DFT results

- FePt₂Ni (P4/mmm), +3% equibiaxial strain in (110), other strain components zero: DFT (r2SCAN) (remark: doubtful) mean Fermi speed 4.230 10⁵ m/s
- rock-salt SiC (Fm-3m): revPBE (remark: doubtful: it includes the strain energy of another functional's geometry) formation energy per atom 0.49 eV per atom; vs lab value: SiC (3C, F-43m): formation enthalpy = -66.9 kJ/mol, or -0.347 eV/atom (300 K)
- NiAs-type MoN, pressurized to 7.5 GPa: DFT (PBE) mean atomic volume 9.9 Å3/atom; vs lab value: MoN (P63mc) at ambient pressure: volume = 10.01 Å³/atom (diffraction)
- WTi₄C₅ (R-3m): r2SCAN+rVV10 N(E) within ~0.2 eV of E_F 0.212 states/eV per atom
- GaAl₂PAs₂ (P3m1): RPBE mean atomic volume 23.5 Å3/atom
- Li2MnCoO3 (P212121): PBE+U maximum atom-resolved spin moment 4.490 μB
- In2GaAlSe6 (R3): DFT (r2SCAN) calculated energy gap 0.00 eV
- Ge₃CO₈ (C2), using the Si₃CO₈ cell parameters: HSE06@PBE calculated minimum direct band gap 5.400 eV
- WC-type NbN (P-6m2): PET-MAD-S 1.6 (machine-learned potential) mean atomic volume 11.0 Å3/atom; vs lab value: volume = 10.44 Å³/atom (diffraction)
- antiperovskite Mn₃GaC, ferromagnetic order: DFT (r2SCAN) net magnetic moment μ 1.63 μB per atom; vs lab value: Mn3GaC (cubic perovskite, Pm-3m): saturation moment per atom = 0.852 μB (ferromagnetic cubic phase)
- novgorodovaite (CaCH₂O₃Cl), biaxially strained by +1% in the (001) plane: PET-MAD-S 1.6 (machine-learned potential) strain-induced change in total energy 0.948 meV per atom, average in-plane stress (tensile positive) 1.282 GPa
- ZnGe₂SnO₅ (P3m1): hybrid DFT (HSE06) calculated energy gap 0.00 eV
- Pd₃Ge₂ (P-6m2), using the Ni₃Ge₂ cell parameters: DFT (r2SCAN) N(E) within ~0.2 eV of E_F 0.284 states/eV per atom
- ordered Zn₀.₅Hg₀.₅S₀.₅Te₀.₂₅Se₀.₂₅ (Pm), biaxially strained by -1% in the (001) plane: DFT (PBE) mean atomic volume 26.4 Å3/atom
- Na₅AuSb₂ (R-3m): MACE-MPA-0 (machine-learned potential) mean atomic volume 27.6 Å3/atom
- In₅Sn (R32): TPSS (remark: doubtful: it includes the strain energy of another functional's geometry) formation energy per atom 0.00 eV per atom
- Ti₄ZnSnN₂ (P-6m2), biaxially strained by +0.5% in the (0001) plane: DFT (LDA) strain perpendicular to the (0001) plane -0.403 %
- Cu6InBi (Pmm2): DFT (r2SCAN) volumetric mass density 9.807 g/cm3, ⟨d_NN⟩ 2.581 angstrom, a 4.242 angstrom, cell length b 5.520 angstrom, unit-cell parameter c 5.098 angstrom, In-site bond length averaged over the 12 nearest neighbours 2.796 angstrom
- CsCo2F7 (Cmmm): PBE+U maximum atom-resolved spin moment 3.190 μB
- Ba₂ZrSnO₆ (P4/mmm), biaxially strained by -1.2% in the (110) plane: DFT (PBEsol) a 5.843 angstrom, unit-cell parameter c 4.122 angstrom, volumetric mass density 6.850 g/cm3, ⟨d_NN⟩ 2.225 angstrom, min. Zr–1NN distance 2.057 angstrom, first-shell Zr bond distance (max.) 2.092 angstrom
- Cd₂PI (R3m), biaxially strained by -1.5% in the (0001) plane: PET-OMat-S+D3(BJ) (machine-learned potential) (remark: without LO-TO splitting) highest-frequency Γ mode without LO–TO splitting 297 cm⁻¹
- ordered Sn₀.₂₅Si₀.₇₅ (P3m1), biaxially strained by +1.6% in the (0001) plane: PW91 mean atomic volume 25.0 Å3/atom
- ordered MgHf₀.₅Zr₀.₅O₃ (I4/m): HSE06@PBE calculated energy gap 3.65 eV
- TaNb₂VN₄ (R3m), pressurized to 3 GPa: SCAN N(E) within ~0.2 eV of E_F 0.583 states/eV per atom
- Tl3CeF6 (Fm-3m), at 2 GPa: DFT (PBEsol) calculated energy gap 0.00 eV
- ZnSe: GW (G0W0 from PBE) calculated minimum direct band gap 2.091 eV; vs lab value: band gap = 2.7 eV (bulk)
- ordered Ge₀.₃₇₅Si₀.₆₂₅ (P3m1), biaxially strained by -1% in the (0001) plane: DFT (LDA) calculated energy gap 0.19 eV
- ordered Sn₀.₃₁₂₅Ge₀.₃₁₂₅Si₀.₃₇₅ (Cm): DFT (PBEsol) mean atomic volume 25.0 Å3/atom
- Cd₂HgF₆ (Immm): rSCAN calculated minimum direct band gap 2.661 eV
- ZrTa₂C₃ (P-3m1): MACE-MPA-0 (machine-learned potential) mean atomic volume 11.7 Å3/atom
- GeSi₂ (P-3m1), biaxially strained by +2% in the (0001) plane: DFT (LDA) (remark: without LO-TO splitting) highest-frequency Γ mode without LO–TO splitting 494 cm⁻¹
- HfMn₆Sn₆ (P6/mmm), under uniaxial strain of -1.5% in the [0001] direction: PET-OMat-S (machine-learned potential) strain-induced change in total energy 2.543 meV per atom, σ (uniaxial, tension positive) -3.165 GPa